monoclinic ZnW₂O₅ in P2₁ | r²SCAN | volume per atom: 11.3 Å3/atom
trigonal W₃SiN₆ in P31m | r²SCAN | formation energy: -0.72 eV/atom
orthorhombic Nb₂Rh₂B₃ in Cmc2₁ | r²SCAN | D_calc: 8.84 g/cm3 | decomposition energy (negative if stable): 71 meV atom⁻¹ | cohesive energy (E_coh): 6.66 eV/atom | density of states at the Fermi level: 0.48 per eV per atom
monoclinic CuS₂ in P2/m | derived from the RPA on formation and cohesion (on r²SCAN's orbitals) | RPA formation energy per S atom: -0.19 eV
trigonal CaMg₂P₂ in P-3m1 | r²SCAN | modulus of rigidity (G): 46 GPa | E: 110 GPa
wurtzite CdO in P6₃mc | r²SCAN | D_calc: 6.56 g/cm3 | decomposition energy (negative if stable): 78 meV atom⁻¹ | cohesive energy (E_coh): 3.13 eV/atom [lab value: CdO (Fm-3m): density = 8.15 g/cm³ (293 K, crystalline), cohesive energy = 148 kcal/mol]
trigonal Co₁₅Ni₂Pd in P-31m, double counting: fixed, bands: r2scan, kelvin: 600 | r²SCAN+DMFT at 600 K with a fixed double counting | percentage of magnetic-ion-derived states at the poorer edge of the DMFT gap Eg, reported as 0 if Eg is zero or set by a wide band: 0.00 %
ZnScN in P4/nmm | r²SCAN | magnetization M: 0.00 μB per atom
monoclinic CrFe₃As₃ in C2/m | r²SCAN+rVV10 | formation energy: -0.10 eV/atom
tetragonal Zr₂AlSb₂ in P-4c2 | r²SCAN+rVV10 | site magnetic moment (max.): 0.55 Bohr magnetons | saturation magnetization: 0.00 T | magnitude of the spin polarisation of the Fermi-level density of states: 0.00 % | ferromagnetic stabilization energy relative to the lowest competing magnetic order: -15 meV per magnetic atom
Cu4MoO5 in I4 | r²SCAN | magnetization M: 0.00 μB per atom
triclinic BiSi₂Se₆ in P-1 | r²SCAN | magnetization M: 0.00 μB per atom
tetragonal MnZrSe₃ in I4₁/amd | r²SCAN+rVV10 | site magnetic moment (max.): 4.34 Bohr magnetons | saturation magnetization: 0.00 T | ferromagnetic stabilization energy relative to the lowest competing magnetic order: -54 meV per magnetic atom
2H-WS₂ in P6₃/mmc | AFQMC on cohesion (against r²SCAN+rVV10) | change in cohesive energy on going from DFT to auxiliary-field QMC: 0.13 eV/atom
hexagonal Hf₂SeBr₂ in P6₃/mmc | r²SCAN+D4 | formation energy: -1.34 eV/atom
ZrTiO3 in Pbca | r²SCAN+U | magnetization M: 0.00 μB per atom
rhombohedral Mg₇Rh₄Sb₇ in R3, no spin | r²SCAN+rVV10 | volume per atom: 22.3 Å3/atom
tetragonal MgGeSb₂ in I-42d | r²SCAN+rVV10 | magnetization M: 0.00 μB per atom
Be3In2O4 in Cmm2 | PET-MAD, harmonic, on a structure that the potential relaxed and DFT didn't | lowest Γ-point optical phonon frequency from a machine-learned potential (negative if imaginary): -6 1/cm | highest zone-centre mode wavenumber from an ML force field neglecting LO/TO splitting: 1030 1/cm | lowest phonon frequency at cell-doubling wavevectors from a machine-learning potential (negative if imaginary): -30 1/cm | wavenumber of the largest imaginary mode from a machine-learned force field (written as negative, 0 if absent): -30 1/cm | highest phonon frequency from a machine-learned interatomic potential: 1034 1/cm
tetragonal Fe₃SnSi in P4/nmm | r²SCAN (remark: the magnetic order is undecided) | magnetization M: 0.00 μB per atom
monoclinic Cu₂MoO₃ in P2₁/m | r²SCAN | D_calc: 5.88 g/cm3 | decomposition energy (negative if stable): 57 meV atom⁻¹ | cohesive energy (E_coh): 4.99 eV/atom | density of states at the Fermi level: 0.12 per eV per atom
rhombohedral Hf₂Ta₅W₆ in R-3m | r²SCAN | magnetization M: 0.00 μB per atom
orthorhombic Cr₃ZnB in Cmcm | r²SCAN (remark: the magnetic order is undecided) | magnetization M: 0.00 μB per atom
Zr₂AlN MAX phase | HSE06 | theoretical energy gap: 0.00 eV
tetragonal Mg₂NiRh₅Si₂(110) slab in P4/mbm | PBEsol | electron work function: 4.60 eV
hexagonal GaZr₃N₅ in P6₃/mmc | r²SCAN | formation energy: -1.33 eV/atom
scheelite-type CaMoO4 in I41/a | HSE06 | theoretical energy gap: 4.88 eV [lab value: band gap = 3.79 eV (tetragonal scheelite, powder, UV-vis diffuse reflectance)]
orthorhombic BaLa₂MnO₆ in Cmcm | r²SCAN+U | magnetization M: 0.00 μB per atom
Fe2W2O9 in Cmc21 | r²SCAN+U | modulus of rigidity (G): 35 GPa | E: 81 GPa
cubic RhPdZn₂ in Fm-3m | r²SCAN | formation energy: -0.56 eV/atom
monoclinic GaTiO₃ in C2/m | r²SCAN+U | formation energy: -2.67 eV/atom
monoclinic Mg₃MoN₄(110) slab in C2/m | r²SCAN (remark: perhaps lowered by a distortion) | surface energy γ: 1.10 J/m^2